SiC [Imm2], +3% biaxial strain in (001), no Poisson relaxation by hybrid DFT (HSE06) → calculated electronic band gap 1.09 eV; vs experiment: unstrained SiC (4H, P63mc): band gap 3.23 eV (approximate)
w-BAs, +1% (10-10) biaxial strain by hybrid DFT (HSE06) → calculated electronic band gap 1.68 eV; vs experiment: unstrained BAs (cubic (zinc blende), F-43m): band gap 1.82 eV (single crystal, 300 K, UV-visible absorption)
Pt2AgGa [I4/mmm] by r2SCAN-L → calculated electronic band gap 0.00 eV
LiRbSe [P4/nmm] by HSE06@PBE → calculated electronic band gap 3.38 eV
AlZn<sub>2</sub>Au<sub>4</sub> [I4/mmm] by HISS+SOC → calculated electronic band gap 0.00 eV
Ca4LaY3Zn4 [Cm] by optB88-vdW → calculated electronic band gap 0.00 eV
Ti<sub>2</sub>BaKO<sub>6</sub> [Fm-3m] by DFT (r2SCAN) → calculated electronic band gap 0.00 eV
BiAcRb<sub>2</sub>S<sub>4</sub> [P2/m] by DD-RSH-CAM → calculated electronic band gap 3.10 eV
ordered Ta<sub>0.8</sub>Nb<sub>0.2</sub> [R-3m] by WC → calculated electronic band gap 0.00 eV
Al<sub>3</sub>RhRu<sub>2</sub> [P4/mmm] by hybrid DFT (HSE06) → calculated electronic band gap 0.00 eV
AuRb<sub>3</sub>Br<sub>2</sub> [I4/mmm] by DD-r2SCANH → calculated electronic band gap 4.88 eV
Ag7Sn [Fm-3m], +0.5% biaxial strain in the (111) plane by DFT (PBEsol) → calculated electronic band gap 0.00 eV
Zr<sub>2</sub>HfCN<sub>2</sub> [Immm] by DFT (PBEsol) → calculated electronic band gap 0.00 eV
Al<sub>2</sub>SiTe [I-42d], sheared by +0.75% between the [001] and [100] axes by PBEsol+D3(BJ) → calculated electronic band gap 0.98 eV
CuNb<sub>2</sub> [Fmmm] by DFT (r2SCAN) → calculated electronic band gap 0.00 eV
Cd<sub>3</sub>Se<sub>2</sub>Te [P3m1], +3% (0001) biaxial strain by PBE0 → calculated electronic band gap 1.67 eV